First-principles data

| Compound | Space group | Functional | Bulk modulus B [GPa] | expt. |
|---|---|---|---|---|
| MnFe2CoB4 | Pm | r2SCAN | 215 | - |
| MnTh2CN2 | Immm | r2SCAN | 186 | - |
| α-aluminum fluoride | R-3c | r2SCAN | 47 | bulk modulus = 53.06 GPa (powder, 295 K, diamond-anvil X-ray diffraction) |
| Be2Mo2BN5 | R3m | r2SCAN | 304 | - |